DFT results

* SrMg5Ge3 (Pnma): r²SCAN volume per atom 22.0 Å³/atom
* TiGeMoO6 (P-421m): HSE06 volume per atom 10.3 Å³/atom
* Mo₃O₈ (C2/m): r2SCAN+U ρ_calc 4.00 g cm⁻³, energy above the convex hull of competing phases 30 meV per atom
* Ca₂Ni₆AlO₁₄ (P2₁/m), (101̄) slab: r²SCAN surface energy per unit area 1.14 J m-2
* MgBeO₂ (Pca2₁): r²SCAN magnetization M 0.00 Bohr magnetons per atom
* Ge₂TaO₆ (P3̄1m): r²SCAN largest atomic magnetic moment 0.34 μB, magnetization 0.00 T, Fermi-level spin polarization magnitude 0.00 %, energy by which FM order is favored over the best competing order -9 meV per magnetic atom
* WO₃ (P4mm): r²SCAN ρ_calc 6.91 g cm⁻³, cohesive energy Ec 6.42 eV per atom [measured: WO3 (P21/c): density = 7.16 g/cm³, cohesive energy = 2439.8 kJ/mol (standard enthalpy of atomisation at 298 K)]
* ordered Ti₂MnIn₀.₅Al₀.₅ (P4̄m2): r²SCAN volume per atom 16.5 Å³/atom
* In₄C (P4̄3m): r²SCAN magnetization M 0.00 Bohr magnetons per atom
* V₇Tc₇Ni₃Al₄B₁₄ (Amm2): r²SCAN E_form -0.68 eV per atom
* ZnCrF₄ (P1̄): r2SCAN+U (remark: the magnetic order is undecided) magnetization M 0.67 Bohr magnetons per atom
* Ba₂Cu₂Se₃ (Pnma): r²SCAN ρ_calc 5.95 g cm⁻³, energy above the convex hull of competing phases 59 meV per atom, cohesive energy Ec 4.15 eV per atom
* wurtzite-derived MnGeN₂: r²SCAN volume per atom 11.8 Å³/atom
* GeS₄ (P2₁): r2SCAN+rVV10 ρ_calc 2.50 g cm⁻³, energy above the convex hull of competing phases 14 meV per atom, cohesive energy Ec 3.50 eV per atom
* ferroelectric orthorhombic HfO₂: HSE06 calculated Eg^dir 6.33 eV, calculated band gap with SOC 6.05 eV [measured: HfO2 (monoclinic, P21/c): smallest direct gap = 5.61 eV (powder, 300 K, diffuse reflectance); HfO2 (phase not stated): band gap = 5.5 eV (bulk)]
* Ru6Si (R-3m): r²SCAN magnetization M 0.00 Bohr magnetons per atom
* ordered K₀.₅Li₀.₅O (P6₃/mmc): r²SCAN volume per atom 12.7 Å³/atom
* CuHfVO₅ (P2₁/c): r²SCAN magnetization 0.00 T
* NiRhSe₄ (P2₁/c), j: 0.2, double counting: fixed, bands: r2scan, kelvin: 600: r2SCAN+DMFT at 600 K with J = 0.2 eV and a fixed double counting magnetic-ion contribution to the states at the poorer edge of the DMFT gap (0 if there is no gap or a wide band sets it) 0.00 %
* NiFe₂F₈ (C2): r2SCAN+U volume per atom 13.8 Å³/atom
* Ti2Fe2CuSb2 (R3m): r²SCAN magnetization M 0.00 Bohr magnetons per atom
* K4(SeS)(CO3) (P3m1): r²SCAN shear modulus of elasticity 11 GPa, Young's modulus (Y) 29 GPa
* Al2Se3 (C2/m), no spin: r2SCAN+rVV10 E_form -0.94 eV per atom [measured: Al2Se3 (phase not stated): formation enthalpy = -135 kcal/mol, or -1.17 eV/atom (298 K)]
* NiGaTe2 (P3m1): PET-MAD, harmonic, on a structure that the potential relaxed and DFT didn't ω_upper/ω_lower of the lowest phonon gap (MLIP, 1 if none) 1.27, ZPE (MLIP) 24.7 meV per atom